Simulation summary

We ran r2SCAN on Ni$_{6}$Ti$_{5}$Mg [C2/m] and found that its N(E) within ~0.4 eV of E$_{F}$ is 0.928 states/eV per atom.

We ran BLYP on Ta$_{2}$O$_{5}$ [Pbam] and found that its hole conductivity effective mass (directional harmonic mean) is 5.138 m_e.

We ran WC on a MgBa$_{2}$P$_{2}$(100) slab [Cmc2$_{1}$] (8.9 Å film) (remark: doubtful: it includes the strain energy of another functional's geometry) and found that its γ$_{surf}$ is 0.93 J/m2.

We ran LDA on a substitutional Pb impurity at the In site (site 1 of 5) in Ga$_{2}$In$_{5}$P$_{2}$As$_{5}$ [Cm] (1 in 20) (remark: doubtful) and found that its total spin moment m$_{s}$ of the cell is 0.194 μ_B and its maximum spin magnetic moment on a single atom is 0.020 μ_B.

We ran PBEsol on a Sc$_{3}$SiSe$_{2}$(010) slab [Immm] (10.8 Å film) and found that its N(E) within ~0.2 eV of E$_{F}$ is 0.302 states/eV per atom.

When a neutral Se vacancy defect in ordered PbS$_{0.5}$Se$_{0.25}$Te$_{0.25}$ [P$\bar{1}$] (32-atom cell, from the pure elements) is calculated with LAK (remark: doubtful: it includes the strain energy of another functional's geometry), the defect formation enthalpy ΔH$_{f}$ is 2.27 eV.

When a substitutional Ni impurity at the Ru site in Ir$_{3}$RuCa$_{2}$Si$_{4}$ [P$\bar{4}$m2] (1 in 4) is calculated with PBEsol, the N(E) within ~0.4 eV of E$_{F}$ is 0.470 states/eV per atom.

We ran PBEsol on a PbGeTeO$_{6}$(11$\bar{2}$0) slab [P312] (5.1 Å film) and found that its γ$_{surf}$ is 0.77 J/m2.

We ran r2SCAN on ordered InP$_{0.25}$As$_{0.25}$Sb$_{0.5}$ [P3m1] and found that its length of lattice vector a is 4.433 Å and its lattice parameter c is 14.61 Å.

When an AgYSrSSe$_{2}$(110) slab [Cmcm] (11.8 Å film) is calculated with r2SCAN+rVV10, the IP is 5.23 eV.

We ran HSE06 on neutral Te on the Mo site (site 3 of 4) in ordered MoS$_{0.25}$Se$_{0.25}$Te$_{1.5}$ [Cm] (24-atom cell, from the pure elements) (remark: doubtful: it includes the strain energy of another functional's geometry) and found that its defect formation enthalpy ΔH$_{f}$ is 4.09 eV.

We ran TM on Cu4PbGeS4Se2 [Cm] (remark: doubtful: it includes the strain energy of another functional's geometry) and found that its formation energy referenced to the Imm2 phases of Cu$_{2}$GeS$_{2}$Se and Cu$_{2}$PbS$_{2}$Se is 10.97 meV atom⁻¹.

We ran HSE06 on CoLa$_{2}$Si [R3m] and found that its computed VBM–CBM gap is 0.00 eV.

When 4H-ZnS [P6$_{3}$mc] is calculated with r2SCAN, the length of lattice vector a is 3.808 Å and the lattice parameter c is 12.46 Å. In the lab, it shows a = 3.82, c = 12.48 Å (4H).

We ran PBEsol on a neutral Sn vacancy defect (site 3 of 3) in Sn$_{3}$Ga$_{3}$Au$_{4}$ [P3m1] (40-atom cell) and found that its N(E) within ~0.4 eV of E$_{F}$ is 0.351 states/eV per atom.

We ran PBEsol on a wurtzite LiBr(10$\bar{1}$0) slab (14.3 Å film) and found that its electron affinity is 2.23 eV.

When Ni$_{3}$Co$_{3}$Cr$_{2}$ [Fmmm] is calculated with PET-OMat-S (machine-learned potential), the compression modulus is 172 GPa.

When the (100) surface of Ag2SnSTe2 [Cmc21] (13.2 Å film) is calculated with rev-vdW-DF2, the electron affinity is 4.61 eV.

When an orthorhombic SnCdO$_{3}$(100) slab (11.2 Å film) is calculated with HSEsol, the electron affinity is 4.94 eV.

When a MgTe(010) slab [Pmmn] (14.0 Å film) is calculated with LAK, the electron affinity is 2.90 eV.

When Cs2ZnCl5 [P4/mmm] is calculated with SevenNet-l3i5 (machine-learned potential), the atomic volume is 35.4 Å³ per atom.

We ran PBEsol on a substitutional Cu impurity at the Mg site in K$_{2}$Mg$_{2}$AsBi [P4mm] (1 in 8) and found that its substitution energy is 1.67 eV.

We ran PET-OMat-S (machine-learned potential) on a neutral La vacancy defect in rhombohedral GaLaO$_{3}$ (30-atom cell, from the pure elements) and found that its defect formation enthalpy ΔH$_{f}$ is 12.13 eV.

We ran PET-MAD-S 1.6 (machine-learned potential) on Cu$_{3}$GaOs$_{4}$La$_{2}$C$_{2}$ [I4mm] and found that its atomic volume is 15.6 Å³ per atom.

When Ti3WNi2 [P4/mmm] is calculated with SOGGA (remark: doubtful: it includes the strain energy of another functional's geometry), the formation energy from the elements is -0.24 eV atom⁻¹.

When an AlZn$_{3}$Sc$_{4}$(11$\bar{2}$0) slab [R$\bar{3}$m] (11.7 Å film) is calculated with HSE06 (remark: doubtful: it includes the strain energy of another functional's geometry), the γ$_{surf}$ is 1.47 J/m2.

We ran HSE06 on a CsBr$_{3}$(010) slab [Pnma] (13.1 Å film) and found that its average nearest-neighbor distance ⟨d$_{NN}$⟩ is 2.807 Å, its z$_{max}$ − z$_{min}$ of the slab's atomic positions is 10.49 Å and its shortest interatomic distance is 2.458 Å.

We ran PBEsol+DMFT on Y₂MnPt₃Si₄ [P-4m2, no. 115] and found that its maximum dynamically screened moment of a d shell in the paramagnetic state is 1.213 μ_B and its largest unscreened (instantaneous) d-shell local moment is 2.266 μ_B.

When ordered GaTe$_{0.5}$Se$_{0.25}$S$_{0.25}$ [Pm] is calculated with rev-vdW-DF2 (remark: doubtful: the gap is so narrow that the bands may be inverted), the CBM effective mass is 0.13 m_e.

We ran r2SCAN+D3(BJ) on Bi2Te2Se [Cm] and found that its formation energy from the elements is -0.30 eV atom⁻¹. Measurements on Bi2Te2Se (R-3m) find a formation enthalpy of -101.6 kJ/mol (powder, 298 K, EMF of concentration cells).

We ran r2SCAN on the (110) surface of Ca3Mg4Sc [P4/mmm] (5.3 Å film) and found that its average nearest-neighbor distance ⟨d$_{NN}$⟩ is 3.172 Å, its z$_{max}$ − z$_{min}$ of the slab's atomic positions is 4.304 Å and its shortest interatomic distance is 2.933 Å.

We ran BEEF-vdW on Si$_{2}$Ge$_{3}$C$_{3}$ [Cm] and found that its atomic volume is 14.0 Å³ per atom.